When KScSe2 in R-3m, No. 166 is calculated with r2SCAN, the ΔH_f is -1.88 eV/atom. We ran r²SCAN+rVV10 on Ca2MgP2 in Cmc21, No. 36 and found that its atomic volume is 23.3 Å³ per atom. When ThNiSi in P63/mmc is calculated with r2SCAN, the ΔH_f is -0.82 eV/atom. When TiSiS in I4/mmm is calculated with r2SCAN, the ρ_calc is 3.98 g/cm^3, the energy above the lowest-energy combination of other phases is 141 meV/atom, the cohesive energy is 5.07 eV/atom and the electronic DOS g(E_F) is 0.64 per eV per atom. We ran HSE06 on POBr9 in P-1, No. 2 and found that its calculated minimum direct band gap is 2.96 eV. When monoclinic GeP in C2/m, No. 12 is calculated with r²SCAN+rVV10 with independent particles and G0W0's gap, at 1064 nm, the birefringence Δn at 1064 nm for a photon energy below the direct gap is 0.056 and the refractive index n at 1064 nm (below the direct band gap) is 3.49. We ran HSE06 on Cs3GaWO6 in Cmc21 and found that its calculated bandgap is 4.90 eV. When LiCoS2 in P-3m1 is calculated with HSE06, the calculated bandgap is 1.79 eV. We ran HSE06+D3 on LiGaSe2 in I4/mcm, No. 140 and found that its calculated minimum direct band gap is 2.55 eV, its ρ_calc is 4.95 g/cm^3 and its energy above the lowest-energy combination of other phases is 124 meV/atom. Experiment gives LiGaSe2 (Pna21) a band gap of 3.34 eV (single crystal, 298 K) and a density of 4.24 g/cm³ (single crystal, calculated from X-ray cell). When MnCu2P2 in P-3m1, No. 164 is calculated with r²SCAN, from the Fermi surface, the average unscreened plasma frequency is 5.59 eV. When Sr2(SeO3)(TeO3) in P21/m is calculated with r2SCAN, the ΔH_f is -2.06 eV/atom. When ordered K0.5Li0.5Br in Fd-3m, No. 227 is calculated with r²SCAN+rVV10, the calculated bandgap is 5.10 eV. When BaAu2Sn2 in P4/nmm, No. 129 is calculated with r²SCAN, from the optical spectrum, the Drude plasma energy ħω_p is 4.97 eV. We ran r²SCAN+rVV10 on SrBeH4 in I41/amd, No. 141 and found that its ΔH_f is -0.48 eV/atom. When PdP2O6 in Pmna, No. 53 is calculated with r2SCAN, the ρ_calc is 3.59 g/cm^3, the energy above the lowest-energy combination of other phases is -44 meV/atom and the cohesive energy is 4.97 eV/atom. We ran r2SCAN on Na2SrZnSb2 in Pmn21, No. 31 and found that its ρ_calc is 4.24 g/cm^3, its energy above the lowest-energy combination of other phases is 28 meV/atom and its cohesive energy is 2.46 eV/atom. We ran HSE06 on RbMnS2 in C2/c, No. 15 and found that its calculated bandgap is 1.31 eV. When Cu2HgSnTe4 in I-42m is calculated with HSE06, the net spin moment is 0.00 Bohr magnetons per atom. We ran r2SCAN on Hf3HgB4 in R-3m, No. 166 and found that its atomic volume is 12.7 Å³ per atom. We ran a calculation of effective masses (r²SCAN on HSE06's structure, without spin-orbit coupling) on K2PdCl6 in Fm-3m, No. 225 and found that its average effective mass of holes is 2.12 m_0, its m*_DOS,e is 1.62 m_0, its lightest principal electron mass is 0.82 m_0, its effective electron mass m_n* in the direction of largest mass is 0.82 m_0, its interband spacing to the next-higher band at the electron band edge is 0.85 eV and its hole density-of-states effective mass is 8.21 m_0. When KZn2(BO3)Br2 in R32, No. 155 is calculated with at 0 K, r²SCAN, the maximum r_ij^S is 0.49 pm/V, the largest clamped electro-optic figure of merit n³r/ε with ε along the field is 0.43 pm/V and the maximum clamped electro-optic figure of merit n³r is 1.9 pm/V. When Zn2SnO4 in P4122, No. 91 is calculated with evGW0 from r²SCAN, the evGW0 direct band gap is 4.04 eV. When Li2PtH4 in I4/mmm, No. 139 is calculated with r²SCAN+rVV10, the pressure coefficient of the mean refractive index is 22.28 10⁻³ per GPa, the max. stress optical coefficient (SOC) is 39.1 per TPa, the maximum M_2 (longitudinal acoustic mode) is 28.89 10⁻¹⁵ s³/kg and the maximum n⁷p²/(ρv) for Brillouin scattering is 521 10⁻⁹ m² s/kg. When MoReAl2Ge2 in P4mm, No. 99 is calculated with PBEsol with the coupling to phonons, the linear specific heat coefficient is 5.15 mJ/(mol K²). We ran r²SCAN+rVV10 on ZrSnS3 in Pnma, No. 62 and found that its atomic volume is 24.0 Å³ per atom. As measured, it has a volume of 23.63 Å³/atom (295 K, diffraction). When Zr3NbN4 in Pm-3m, No. 221 is calculated with r2SCAN, the atomic volume is 11.7 Å³ per atom. When zinc-blende CoO is calculated with r2SCAN, the net spin moment is 0.00 Bohr magnetons per atom. When Tl2TiO3 in Pnma, No. 62 is calculated with r²SCAN+rVV10, the net spin moment is 0.00 Bohr magnetons per atom. When SnSe in Pmn21 is calculated with HSE06, the calculated minimum direct band gap is 1.17 eV. Measurements on SnSe (orthorhombic layered, Pnma) find a smallest direct gap of 1.06 eV (single crystal, 300 K, spectroscopic ellipsometry). When Mg3In2N4 in P-3m1, No. 164 is calculated with DD-RSH-CAM with spin-orbit coupling, the calculated bandgap is 1.35 eV. We ran r²SCAN+rVV10 on Cu2FeGaTe4 in P-4m2, No. 115 and found that its conduction-band effective mass is 1.01 m_0. When YbPdH3 in Pm-3m, No. 221 is calculated with phonons alone in r²SCAN, at 300 K, the r2SCAN electron mean free path at 300 K is 20.7 nm.